PET-OMAD-S (machine-learned potential) predicts that Al₂InAs₂P (#8) has a volume of 23.7 Å³ per atom.
HSEsol+SOC gives Y2Ni2Te (P-6m2) (-2% biaxial strain in the (0001) plane) a calculated band gap of 0.00 eV.
TM predicts that Ta2WMoP4 (Pmm2) has a formation energy of -0.79 eV per atom.
r²SCAN+rVV10 predicts that AgAuMg₂ (#123) has a volume of 17.4 Å³ per atom.
r2SCAN gives RbClF2 (R-3m) a mean electronic relative permittivity of 2.009, a long-wavelength refractive index (mean over directions) of 1.417 and a birefringence (extraordinary less ordinary index) of 0.236.
r2SCAN predicts that La₃SbBi₂ (#164) has a density of states within about 0.2 eV of the Fermi level of 0.079 states/eV per atom.
TPSS gives BaSI (Immm) a volume of 40.3 Å³ per atom.
HSE06+D3(BJ) gives 2H-NbS₂ (+2% uniaxial strain parallel to [112̄0]) a density of states within about 0.2 eV of the Fermi level of 0.717 states/eV per atom, an energy relative to the unstrained cell of 4.278 meV/atom and a uniaxial stress, positive in tension of 3.447 GPa.
PBEsol predicts that Ag₄Sc₃Y (#123) has a density of states within about 0.2 eV of the Fermi level of 0.782 states/eV per atom, a shear modulus (Hill average) of 29.97 GPa, a Young's modulus (Hill average) of 80.63 GPa, an elastic constant C11 of 134.8 GPa, an elastic constant C12 of 48.48 GPa and an elastic constant C13 of 75.66 GPa.
PET-MAD-S 1.6 (machine-learned potential) gives AlCsSbH (#160) a lowest optical phonon at the zone centre (negative if imaginary) of 64.81 cm⁻¹.
r2SCAN gives HfCo₂Si₂ (#139) ((110) in-plane biaxial strain of -1%) (remark: without LO-TO splitting) a highest zone-center phonon frequency of 553 cm⁻¹.
SCAN+rVV10 gives Zn₂Ni₂La₄BC (#139) (remark: doubtful: the cell and its end members may not have kept one structure) an energy of mixing from La2NiZnC and La2NiZnB in the P4/mmm structure of -11.16 meV/atom.
r2SCAN gives Pt₂CsSe₃ (#166) a lattice constant a of 7.444 Å, a lattice constant c of 21.66 Å, a density of 7.287 g/cm³ and a mean distance to the nearest neighbour of 2.655 Å.
HSEsol gives In₂Pt (#225) (under +3% shear between [110] and [001]) a calculated band gap of 0.00 eV.
HSE06 predicts that MgRb₂SiSe₄ (#121) (in the Rb₂MgSiS₄ lattice) has a calculated smallest direct gap of 3.920 eV.
r2SCAN gives InCu₂Sc₃ (#123) a density of states within about 0.4 eV of the Fermi level of 0.732 states/eV per atom and a highest zone-centre vibration of the computed cell of 241.9 cm⁻¹.
Experiment gives Ni3Mn (Pm-3m) an ordered moment of 3.5 μB (for Mn, roughly). TM gives Cu3Au-type Ni₃Mn a density of states within about 0.2 eV of the Fermi level of 0.753 states/eV per atom, a mean Fermi velocity of 3.284 10⁵ m/s, a spin polarisation near the Fermi level of 9.73 % and a largest spin moment on one atom of 3.305 μB.
r2SCAN predicts that Sn₂Au₂Ca (#11) has a density of 9.087 g/cm³, a mean distance to the nearest neighbour of 2.815 Å, a lattice constant a of 4.994 Å, a lattice constant b of 4.575 Å, a lattice constant c of 10.83 Å and a β of the conventional cell of 97.48 °.
PET-OMAD-S (machine-learned potential) gives hexagonal HfB₂ (-3% uniaxial strain parallel to [112̄0]) a lowest optical phonon at the zone centre (negative if imaginary) of 408.0 cm⁻¹.
PBEsol predicts that RuLa (#194) has a resistivity at 300 K of 15.9 μΩ cm.
vdW-DF-C09 gives GaPt₂Sc₃ (#123) a volume of 17.5 Å³ per atom.
PBEsol gives PbNi₂Ti (#225) (in the TiNi₂Sn lattice) a net magnetic moment of 0.00 μB per atom.
r2SCAN predicts that ZnTa2O6 (P42/mnm) (-1.5% uniaxial strain along [001]) has a lattice constant a of 4.764 Å, a lattice constant c of 9.051 Å, a density of 8.459 g/cm³, a mean distance to the nearest neighbour of 1.988 Å, a shortest distance from O to its first shell of neighbours of 1.969 Å and a longest distance from O to its first shell of neighbours of 2.109 Å.
PBEsol predicts that SnHfO3 (R3m) has a formation energy of -2.56 eV per atom.
MS-B86bl gives SnNi₄Zr (#216) (in the ZrNi₄Zn lattice) a density of states within about 0.2 eV of the Fermi level of 0.778 states/eV per atom.
HSE06 gives KHg2-type Al₂Sr a density of states within about 0.4 eV of the Fermi level of 0.243 states/eV per atom.
PBEsol gives Cu₃CsSSe (#156) an elastic Debye temperature of 163.4 K.
PBEsol predicts that La₂SrS₂F₄ (#139) ((001) in-plane biaxial strain of +0.5%) has a lowest optical phonon at the zone centre (negative if imaginary) of 71.82 cm⁻¹.
Experimentally, Nb3B4 (Immm) has a band gap of 0 eV (metallic, no gap). MVS gives Nb₃B₄ (#71) a calculated band gap of 0.00 eV.
HSE06 predicts that Sn₂AgMgSr (#119) (+3% uniaxial strain parallel to [001]) (remark: without LO-TO splitting) has a highest zone-center phonon frequency of 224 cm⁻¹.
LDA gives GaBAsSb (#24) a volume of 19.6 Å³ per atom.
HSE06 predicts that Ga₂Pt₃Sr (#191) has a density of states within about 0.2 eV of the Fermi level of 0.228 states/eV per atom.